Simulation summary

We ran r2SCAN+rVV10 on Ba2AgBi3 (space group Pmm2) and found that its bulk modulus is 36 GPa.
When DyNi10Si2 (space group P4/nmm) is calculated with DFT (r2SCAN), the colour CIELAB (L*) is 82, the colour CIELAB (a*) is 0.00, the colour CIELAB (b*) is 1 and the colour CIELAB (C*) is 1.
When Ti8AgZn3 (space group #123) is calculated with DFT (r2SCAN), the interband ε2 (3 eV) is 11 and the interband ε2 (5 eV) is 5.0.
We ran r2SCAN+U+rVV10 on Cs2MoI4Cl2 (space group #2) and found that its energy above hull is 92 meV/atom, its density is 4.59 g/cm³ and its formation energy with spin-orbit coupling is -1.214 eV/atom.
When Ca3Rh2Zn4 (space group #12) is calculated with DFT (r2SCAN), the permittivity at 633 nm (ε1) is -6.6 and the permittivity at 633 nm (ε2) is 17.
When Ag8Zn2Sn (space group #12) is calculated with DFT (r2SCAN), the interband ε2 (0.5 eV) is 68, the interband ε2 (0.75 eV) is 43, the interband ε2 (1 eV) is 30, the interband ε2 (1.25 eV) is 32, the interband ε2 (1.5 eV) is 26 and the interband ε2 (2 eV) is 18.
When C12H8N2O4Zn (space group #43) is calculated with r2SCAN+rVV10, the electrons per atom (filled shells, N 2p) is 3.7, the band centre from the valence band top (filled shells, N 2p) is -4.64 eV, the electrons per atom (filled shells, H 1s) is 0.7, the band centre from the valence band top (filled shells, H 1s) is -5.92 eV, the electrons per atom (filled shells, Zn 3d) is 10 and the band centre from the valence band top (filled shells, Zn 3d) is -4.18 eV.
We ran r2SCAN+rVV10 on Sn-119 Mossbauer data on KNaSnS2 (space group #12) and found that its isomer shift against CaSnO3 or SnO2 (Sn) is 2.43 mm/s, its quadrupole splitting (Sn) is 2.01 mm/s, its field gradient Vzz (Sn) is -23.9 ×10²¹ V/m² and its field gradient's asymmetry (Sn) is 0.28.
When SrPd2Ge (space group #62) is calculated with DFT (r2SCAN), the quadrupole coupling size (Pd) is 111 MHz, the highest NQR line (Pd) is 30.6 MHz, the field gradient Vzz (Ge) is 4.83 ×10²¹ V/m², the field gradient's asymmetry (Ge) is 0.36, the quadrupole coupling size (Ge) is 22.9 MHz and the highest NQR line (Ge) is 3.78 MHz.
We ran hybrid DFT (HSE06) on Ba3Ga2N4 (space group #52) and found that its calculated least direct gap is 2.74 eV and its calculated band gap with spin-orbit coupling is 2.63 eV.
When Sr2YCu2CrO8 (space group #123) is calculated with hybrid DFT (HSE06), the calculated band gap is 0.42 eV.
We ran DFT (r2SCAN) on Mg3MnS4 (space group P-43m) and found that its mean spins with what they induce (Mn) is 5 μB.
When FeW2Cl10 (space group #15) is calculated with r2SCAN+U+rVV10, the energy above hull is 21 meV/atom and the density is 4.09 g/cm³.
We ran DFT (r2SCAN) on Li2ZrTeO6 (space group #146) and found that its bulk modulus is 134 GPa.
When ScIrO4 (space group #14) is calculated with DFT (r2SCAN), the electron mass (at 14° from c) is 1.3 m_e, the electron mass (at 14° from the normal to the bc plane) is 3.5 m_e and the electron mass (along b) is 5.6 m_e.
When La2CuMnSe5 (space group #36) is calculated with DFT (r2SCAN), the states at the Fermi level per eV per atom of its element (La 5d) is 0.15, the states at the Fermi level per eV per atom of its element (La 4f) is 0.046, the states at the Fermi level per eV per atom of its element (Cu 3d) is 0.73, the states at the Fermi level per eV per atom of its element (Mn 3d) is 0.45 and the states at the Fermi level per eV per atom of its element (Se 4p) is 0.54.
We ran DFT (r2SCAN) on Ca3Ni4Al7 (space group C2/m) and found that its electrons per atom (filled shells, Ni 3d) is 9.0, its band centre from the Fermi level (filled shells, Ni 3d) is -1.89 eV, its electrons per atom (filled shells, Al 3p) is 2.5 and its band centre from the Fermi level (filled shells, Al 3p) is -3.00 eV.
When tin monotelluride (space group #63) is calculated with r2SCAN+rVV10, the volume is 31.7 Å³/atom. Experimentally, SnTe (Fm-3m) has a volume of 31.55 Å³/atom (diffraction).
When Ba3Au2 (space group R-3) is calculated with DFT (r2SCAN), the calculated band gap is 0.00 eV.
We ran r2SCAN+rVV10 on C11H15Cl2NO2 (space group #4) and found that its mean Bader charge (C) is 0.18 e, its mean Bader charge (H) is 0.18 e, its mean Bader charge (O) is -1.24 e, its mean Bader charge (N) is -1.13 e and its mean Bader charge (Cl) is -0.51 e.
When LaY6In (space group #123) is calculated with DFT (r2SCAN), the magnetic moment is 0.10 μB/atom.
When NiRu3Al4 (space group #47) is calculated with DFT (r2SCAN), the permittivity at 633 nm (ε1) is 0.64 and the permittivity at 633 nm (ε2) is 13.
When Pr7Ni3 (space group #186) is calculated with DFT (r2SCAN) (remark: metallic, and in good metals electrons carry most of the heat), the bulk over shear modulus is 4.47, the longitudinal sound speed is 2.95 km/s, the transverse sound speed is 1.23 km/s, the mean sound speed is 1.39 km/s, the Debye temperature is 136 K and the minimum lattice thermal conductivity is 0.33 W/(m K).
We ran DFT (r2SCAN) on Cs3RhF7 (space group P4/mbm) and found that its distance to the next valence band of its spin is 0.00 eV and its distance to the valence top of the other spin is 0.25 eV.